## trigonal PbSi4C3Ge2 [P3m1, trigonal]
LDA results
remark: doubtful: it includes the strain energy of another functional's geometry
formation energy from the elements: 0.14 eV per atom

## trigonal CSi5 [P3m1, trigonal]
revPBE results
remark: doubtful: it includes the strain energy of another functional's geometry
formation energy from the elements: 0.28 eV per atom

## monoclinic MoHfS3 [P21/m, monoclinic]
MACE-MPA-0 (machine-learned potential) results
formation energy from the elements: -1.13 eV per atom

## rhombohedral Sb4SeTe5 [R-3m, rhombohedral]
PET-OMat-S+D3(BJ) (machine-learned potential) results
formation energy from the elements: -0.16 eV per atom

## rhombohedral GeSi4C5 [R3m, rhombohedral]
PBEsol results
formation energy from the elements: -0.13 eV per atom

## tetragonal zirconium trialuminide
optB86b-vdW results
formation energy from the elements: -0.50 eV per atom
expt.: formation enthalpy = -196 kJ/mol, or -0.5079 eV/atom (Knudsen effusion)

## tetragonal CuNaO [I4/mmm, tetragonal]
SevenNet-l3i5 (machine-learned potential) results
formation energy from the elements: -1.01 eV per atom

## Sr2MnAs2 [Cmcm]
PBE results
formation energy from the elements: -0.67 eV per atom

## monoclinic VTiCr4C4 [C2/m, monoclinic]
r²SCAN results
remark: doubtful: it includes the strain energy of another functional's geometry
formation energy from the elements: -0.24 eV per atom

## MoNiSi2 [P21]
PET-OMat-S (machine-learned potential) results
formation energy from the elements: -0.35 eV per atom

## monoclinic Cr2Nb3N5 [C2/m, monoclinic]
RPBE results
remark: doubtful: it includes the strain energy of another functional's geometry
formation energy from the elements: -0.82 eV per atom

## monoclinic LaMg4NaSb4 [P2/m, monoclinic]
r²SCAN results
remark: doubtful: it includes the strain energy of another functional's geometry
formation energy from the elements: -0.79 eV per atom

## tetragonal TiO2 (titania) [P42/nmc, tetragonal]
MS2 results
remark: doubtful: it includes the strain energy of another functional's geometry
formation energy from the elements: -3.02 eV per atom
expt.: TiO2 (phase not stated): formation enthalpy = -944.7 kJ/mol (from enthalpy of combustion of the metal)

## tetragonal PbCsIF2 [P4/mmm, tetragonal]
r²SCAN+D3(BJ) results
formation energy from the elements: -2.10 eV per atom

## trigonal InCu2LuO4 [P-3m1, trigonal]
PBE results
remark: doubtful
formation energy from the elements: -1.72 eV per atom

## hexagonal NbMoS4 [P-6m2, hexagonal]
PBE+D3(BJ) results
formation energy from the elements: -1.09 eV per atom